Computed values

compound; space group; case; experiment; theory; remark; result
AlInAu2Pd2Ti2; P-4m2, #115; -; -; HSE06; -; electronic DOS in a window of about ±0.4 eV centered on the Fermi energy 0.425 states/eV per atom
Ti4Nb3; I4/mmm; (110) surface, 11.5 Å film; -; HISS; -; electronic DOS in a window of about ±0.2 eV centered on the Fermi energy 1.090 states/eV per atom
SnBaF6; Fm-3m, #225; neutral fluorine vacancy (VF), supercell size: 32 atoms; -; MS-B86bl; -; "total spin magnetic moment of the cell 1 μB; maximum local spin moment 0.403 μB"
Li2TlMnBr6; P-1; (100) surface, 15.6 Å film; -; HSEsol; doubtful: the cells may differ in a second way, such as a distortion that only some of them made, so their differences needn't come from the stated change; ionization potential 7.39 eV
YPtZnAl2; I4mm; (100) surface, 12.2 Å film; -; rev-vdW-DF2; -; electronic DOS in a window of about ±0.2 eV centered on the Fermi energy 0.682 states/eV per atom
In2AuCa; Cmcm, #63; sodium-on-calcium substitution (NaCa), 1 in every 8 substituted; -; PBEsol; -; electronic DOS in a window of about ±0.4 eV centered on the Fermi energy 0.333 states/eV per atom
Bi2Ba5O2; C2/m, #12; selenium-on-bismuth substitution (SeBi), 1 in every 8 substituted; -; r2SCAN; -; "lattice parameter a 14.37 Å; lattice constant b 5.534 Å; unit cell dimension c 8.158 Å; average distance from the dopant site to its 8 nearest neighbors 3.528 Å; change in cell volume per atom -1.255 %"
PtFr2Cl6; Fm-3m, #225; selenium-on-chlorine substitution (SeCl), 1 in every 24 substituted; -; r2SCAN; -; "total spin magnetic moment of the cell 1 μB; maximum local spin moment 0.515 μB"
Hf6C5O; C2/m, #12; neutral hafnium vacancy (VHf) (site 1 of 2), 36-atom supercell, elemental reference states; -; r²SCAN-L; doubtful: it includes the strain energy of another functional's geometry; E_f 6.17 eV
AlLiP2S6; -; tellurium-on-phosphorus substitution (TeP) in a sheet, 1 in every 8 substituted; -; r2SCAN; doubtful: it includes the strain energy of another functional's geometry; energy of substitution 3.38 eV
full-Heusler Co2FeGe; -; molybdenum-on-cobalt substitution (MoCo), 1 in every 16 substituted; -; PBEsol; -; energy of substitution 0.78 eV
ZrNb2Mo; P4/mmm; (110) surface, 9.1 Å film; -; r2SCAN; -; calculated energy gap 0.00 eV
Ga6InP7; R3, #146; neutral gallium vacancy (VGa) (site 2 of 2), 28-atom supercell, elemental reference states; -; r²SCAN+D3(BJ)-ATM; -; E_f 4.85 eV
AgSO4; P-1, #2; neutral oxygen vacancy (VO) (site 2 of 4), supercell size: 36 atoms; -; HSE06; -; electronic DOS in a window of about ±0.4 eV centered on the Fermi energy 0.234 states/eV per atom
MoN; P63/mmc; Ga substituting for Mo (site 1 of 2), 1 in 16; -; HSE06; doubtful: it includes the strain energy of another functional's geometry; energy of substitution 2.03 eV
Ti3Mo13; Amm2; Nb substituting for Mo (site 6 of 7), 1 in 26; -; optB88-vdW; -; electronic DOS in a window of about ±0.4 eV centered on the Fermi energy 0.641 states/eV per atom
RuHf2; P4/mmm, #123; (110) surface, thickness t = 6.8 Å; -; HSE06; -; electronic DOS in a window of about ±0.2 eV centered on the Fermi energy 0.572 states/eV per atom
SrAu3Ag2; P6/mmm; neutral Au vacancy, 36-atom cell; -; r2SCAN; -; electronic DOS in a window of about ±0.4 eV centered on the Fermi energy 0.349 states/eV per atom
Rh2Mo; Pnma, #62; (001) surface, thickness t = 8.2 Å; -; r²SCAN+SOC; doubtful: it includes the strain energy of another functional's geometry; surface formation energy 2.96 J/m2
AlGa4Au3Ca2; C222, #21; tin-on-gallium substitution (SnGa) (site 2 of 3), 1 in every 12 substituted; -; HSE06; -; energy of substitution 0.22 eV
Ir2Si; Pnma; (100) surface, 13.1 Å film; -; HSE06; -; calculated energy gap 0.00 eV
O1-NiO2; P-3m1; Cd substituting for Ni, 5.56% Cd; -; PBE0; -; "calculated largest spacing between adjacent energy levels near the Fermi level 2.130 eV; calculated energy separation between the highest filled and lowest empty states 2.130 eV; total spin magnetic moment of the cell 2 μB; maximum local spin moment 0.329 μB"
CdAuKS2; P2/c, #13; -; -; PBEsol; -; volume per atom 25.3 Å3/atom
ZrS2Br2; P-1, #2; -; -; HISS; doubtful; electron effective mass 2.60 m₀
Zr5Sb3Se; P63/mcm, #193; sulfur-on-selenium substitution (SSe), 1 in every 4 substituted; -; PBEsol; -; energy of substitution -1.07 eV
InAu4Sc2Mg; R-3m, #166; -; -; r2SCAN; -; "lattice parameter a 4.726 Å; unit cell dimension c 23.28 Å; density 11.25 g/cm^3; mean nearest-neighbor separation 2.834 Å; closest atom–atom distance 2.787 Å"
PtTiSe4; -; tantalum-on-titanium substitution (TaTi) in a sheet, 1 in every 6 substituted; -; vdW-DF3-opt1; -; workfunction 4.87 eV
Rb2PBr5; I4mm, #107; (100) surface, thickness t = 11.6 Å; -; HSE06; -; CBM depth below vacuum 3.11 eV
Ag2CuAu2Ni4; C2/m, #12; -; -; MACE-MPA-0 (machine-learned potential); -; volume per atom 14.2 Å3/atom
NiRuTa2Si2; R3m, #160; -; -; r2SCAN; doubtful; electron effective mass 0.25 m₀
orthorhombic SnS; Pnma, #62; selenium-on-sulfur substitution (SeS), 1 in every 16 substituted; undoped SnS (alpha-SnS, orthorhombic Pnma): band gap 1.05 eV; HSE06; -; "calculated largest spacing between adjacent energy levels near the Fermi level 1.367 eV; calculated energy separation between the highest filled and lowest empty states 1.367 eV"
ZnNaKO2; C2/c, #15; (001) surface, thickness t = 6.7 Å; -; r²SCAN+rVV10; -; ionization potential 3.98 eV